compound	symmetry	system	theory	result	experiment
4H-InP	-	-	DFT (r2SCAN)	density 4.70 g/cm³; energy above competing phases -279 meV/atom; cohesive energy 3.27 eV/atom	InP (F-43m): density = 4.8 g/cm³ (given as specific gravity), cohesive energy = 3.48 eV per atom
PtNa2O3	Fddd	-	DFT (r2SCAN)	magnetic moment 0.00 μB per atom	-
Ba2CoO4	Cmcm	-	DFT (r2SCAN)	volume 18.3 Å³ per atom	Ba2CoO4 (P21/c): volume = 16.64 Å³/atom (293 K, diffraction)
HfTh2ZnP2N8	P1	-	DFT (r2SCAN)	density 7.72 g/cm³; cohesive energy 5.81 eV/atom	-
SrK2P4O12	I-4	-	DFT (r2SCAN)	density 2.84 g/cm³; energy above competing phases -13 meV/atom; cohesive energy 5.29 eV/atom	density = 2.838 g/cm³ (tetragonal, X-ray diffraction)
W2YLaC3	Cm	-	DFT (r2SCAN)	density 9.43 g/cm³; cohesive energy 6.97 eV/atom; states at Fermi level 0.48 per eV per atom	-
WI2Cl2	C2/m	-	r²SCAN+U+rVV10	largest atomic moment 1.28 μB; magnetisation 0.15 T; lead of parallel spins over the best other order 2 meV per magnetic atom	-
LiBF4	P3121	start: r²SCAN	G₀W₀@r²SCAN	least direct gap by G0W0 from r2SCAN 14.21 eV; excess of the least direct gap over the band gap by G0W0 from r2SCAN 0.03 eV	-